Ti<sub>2</sub>TaVSi<sub>8</sub> (C222, No. 21) | PBEsol | formation enthalpy -0.63 eV/atom
Ba<sub>2</sub>ZrPbO<sub>6</sub> (Pmmm, No. 47), on the lattice of Ba2ZrTiO6 | PBE | mean nearest-neighbour distance 2.230 Å | average Pb-site bond length (5 nearest neighbors) 2.087 Å
Cu2ZrP2 (P-3m1), +2.4% uniaxial strain along [0001] | PBEsol (remark: doubtful) | average lateral strain -0.689 %
Ca2Sc2CAs2 (P-6m2) | PBEsol | volumetric mass density 3.473 g/cc | mean nearest-neighbour distance 2.569 Å | lattice parameter a 3.960 Å | lattice parameter c 11.69 Å | average Ca-site bond length (4 nearest neighbors) 2.780 Å
trigonal Te (P3121), +0.75% uniaxial strain along [11-20] | LDA | volume per atom 32.2 Å³/atom; vs observed: unstrained Te (P3121): volume 34.00 Å³/atom (diffraction)
nickel dibromide (R-3m, No. 166), +2.4% biaxial strain in the (0001) plane | CHGNet 0.3.0+D3(BJ) (machine-learned potential) | volume per atom 22.5 Å³/atom; vs observed: unstrained NiBr2 (R-3m): volume 24.21 Å³/atom (diffraction)
body-centered cubic titanium | LDA (VWN) | mean density of states in a window of roughly ±0.2 eV centred on E<sub>F</sub> 2.292 states/eV per atom | Fermi-surface average of v<sub>F</sub> 2.966 10⁵ m/s
Nb<sub>2</sub>W<sub>2</sub>Se<sub>5</sub>Te<sub>3</sub> (Pm, No. 6) | SevenNet-0 (machine-learned potential) (remark: doubtful: it includes the strain energy of another functional's geometry) | formation enthalpy -0.57 eV/atom
Li<sub>2</sub>NbBiO<sub>6</sub> (R-3, No. 148) | PBEsol | electron effective mass m* 0.73 m0
MoSSe (P-3m1), P-3m1 order with 25% unlike pairs | LAK | calculated energy gap 0.16 eV; vs observed: MoSSe (P3m1): band gap 1.96 eV (film, 1 layer, 13 K, scanning tunnelling spectroscopy)
Ga<sub>4</sub>PN<sub>3</sub> (P-43m, No. 215), at 5 GPa | LDA | lowest zone-center optical phonon frequency (negative if imaginary) 152.3 1/cm
ZrSi<sub>2</sub>O<sub>6</sub> (C222, No. 21) | HSE06 | calculated direct gap E<sub>g</sub>,dir 6.915 eV